{"formula": "alpha-Sn", "xc": "MACE-MPA-0 (machine-learned potential)", "remark": "without LO-TO splitting", "highest-frequency Γ mode without LO–TO splitting [1/cm]": 158, "experimental value": "Sn (alpha (diamond cubic), Fd-3m): highest zone-centre phonon = 196.7 cm⁻¹ (film, 300 K, Raman mapping)"}
{"formula": "Pb2Cr", "sg": "P6222, no. 180", "xc": "SevenNet-l3i5 (machine-learned potential)", "remark": "without LO-TO splitting", "highest-frequency Γ mode without LO–TO splitting [1/cm]": 111}
{"formula": "NbTiMo2", "sg": "Cmmm", "xc": "PET-OMat-S (machine-learned potential)", "remark": "without LO-TO splitting", "highest-frequency Γ mode without LO–TO splitting [1/cm]": 222}
{"formula": "TiWTaAl", "sg": "F-43m", "xc": "PET-OMAD-S (machine-learned potential)", "remark": "without LO-TO splitting", "highest-frequency Γ mode without LO–TO splitting [1/cm]": 319}
{"formula": "Cu2KSe2", "sg": "I4/mmm, no. 139", "xc": "PBEsol", "remark": "without LO-TO splitting", "highest-frequency Γ mode without LO–TO splitting [1/cm]": 199}
{"formula": "magnesite (MgCO3)", "sg": "R-3c", "xc": "PBEsol", "remark": "without LO-TO splitting", "highest-frequency Γ mode without LO–TO splitting [1/cm]": 1448, "experimental value": "highest zone-centre phonon = 1446 cm⁻¹ (single crystal, Raman)"}
{"formula": "hexagonal close-packed Y", "xc": "PBE", "remark": "without LO-TO splitting", "highest-frequency Γ mode without LO–TO splitting [1/cm]": 149}
{"formula": "B2 MgAg", "sg": "Pm-3m", "case": "+3% biaxial strain in the (001) plane", "xc": "LDA", "remark": "doubtful: the k-mesh, or the interpolation on it, may be too coarse; without LO-TO splitting", "highest-frequency Γ mode without LO–TO splitting [1/cm]": 215}
{"formula": "B1 ScAs", "case": "(001) in-plane biaxial strain of +2.4%", "xc": "MACE-MPA-0 (machine-learned potential)", "remark": "without LO-TO splitting", "highest-frequency Γ mode without LO–TO splitting [1/cm]": 231}
{"formula": "InTa3C", "sg": "Pm-3m, no. 221", "xc": "PET-OMAD-S (machine-learned potential)", "remark": "without LO-TO splitting", "highest-frequency Γ mode without LO–TO splitting [1/cm]": 705}
{"formula": "WTaZr2N2", "sg": "P4mm, no. 99", "xc": "PBEsol", "remark": "without LO-TO splitting", "highest-frequency Γ mode without LO–TO splitting [1/cm]": 529}
{"formula": "Al2BeC2", "sg": "P-3m1, no. 164", "xc": "PET-OMat-S (machine-learned potential)", "remark": "without LO-TO splitting", "highest-frequency Γ mode without LO–TO splitting [1/cm]": 688}